Computed values

| crystal | symmetry | system | functional | remark | result | measured |
|---|---|---|---|---|---|---|
| Ga2O3 | Pbcn | - | HSEsol | - | calculated band gap 4.25 eV | Ga2O3 (β, C2/m): band gap 4.7 eV |
| O2 Si1 | P1, No. 1 | substitutional Nb on the Si site ($\mathrm{Nb_{Si}}$) (site 2 of 4), 1-in-16 replacement | r2SCAN meta-GGA | doubtful: it includes the strain energy of another functional's geometry | substitution energy 2.53 eV | - |
| tetragonal BaWO$_4$ | - | neutral interstitial F ($\mathrm{F_{i}}$), supercell of 24 atoms | r2SCAN+rVV10 | - | total magnetic moment per cell 1 μB; maximum local spin moment 0.581 μB | - |
| InSb5Se4Te5 | - | neutral Sb-on-Se antisite (site 1 of 4) in a sheet, 30-atom cell, from the pure elements | MS1 | doubtful: it includes the strain energy of another functional's geometry | ΔE$_f$ 1.06 eV | - |
| Al4 As1 P3 | P3m1, No. 156 | substitutional Sb on the As site ($\mathrm{Sb_{As}}$), 1-in-4 replacement | HSE06 hybrid DFT | - | calculated width of the largest electronic gap close to E$_F$ 1.910 eV; calculated energy of the lowest unoccupied state relative to the highest occupied state 1.910 eV | - |
| Ga2 Ir1 Sc1(110) surface | Cmcm, No. 63 | 7.7 Å slab | HSE06 hybrid DFT | - | DOS near E$_F$ (about ±0.2 eV) 0.481 states/eV per atom | - |
| I3 Ru1 | R$\bar{3}$, No. 148 | free-standing 2D crystal, 5L | rVV10 | - | calculated band gap 0.00 eV | - |
| Ag1 Au2 Mg2 | P4/mbm, No. 127 | substitutional In on the Ag site ($\mathrm{In_{Ag}}$), 1-in-8 replacement | DFT-LDA | - | DOS near E$_F$ (about ±0.4 eV) 0.293 states/eV per atom | - |
| 6H-BaFeO$_3$ | - | substitutional La on the Ba site ($\mathrm{La_{Ba}}$) (site 2 of 2), 1-in-6 replacement | DFT (PBEsol) | - | substitution energy -2.08 eV | - |
| Si5 Sn3 Y4 | C2, No. 5 | - | HISS | - | cell volume per atom 22.7 Å³/atom | - |
| Ruddlesden-Popper Sr$_2$TiO$_4$ | I4/mmm, No. 139 | substitutional Te on the Ti site ($\mathrm{Te_{Ti}}$), 1-in-5 replacement | HSE06 hybrid DFT | - | calculated width of the largest electronic gap close to E$_F$ 2.150 eV; calculated energy of the lowest unoccupied state relative to the highest occupied state 1.782 eV | undoped Sr2TiO4 (I4/mmm): band gap 3.25 eV (powder, photoelectrochemical photocurrent spectrum) |
| Al2 B1 Ga1 N4(100) surface | I$\bar{4}$, No. 82 | 10.6 Å slab | r2SCAN meta-GGA | doubtful: a missing or small moment may come from starting with too little spin, or none | surface energy 5.02 J/m^2 | - |